First-principles data

Compound, Symmetry, Case, Theory, Calculated energy gap [eV], lab value
Ga5P3AsSb, No. 160, cell parameters taken from In5P3AsSb, HSE, 0.00, -
InBi, P4/nmm, +1.6% biaxial strain in the (001) plane, WC, 0.00, -
Al4Ga2PdY, No. 123, -, HISS, 0.00, -
silver thiophosphate, No. 31, -0.5% biaxial strain parallel to (100), HISS, 2.86, "unstrained Ag3PS4 (Pmn21): band gap 2.43 eV (powder, diffuse reflectance)"